First-principles data

B3 HfN | PET-MAD-S 1.6 (machine-learned potential) | volume 14.7 Å³ per atom [experiment: HfN (Fm-3m): volume 11.53 Å³/atom (diffraction)]
BiAuSr (space group P63/mmc, No. 194), +1% isotropic strain within the (10-10) plane | SevenNet-l3i5 (machine-learned potential) | energy relative to the unstrained cell 0.811 meV/atom | mean in-plane stress, positive in tension 0.414 GPa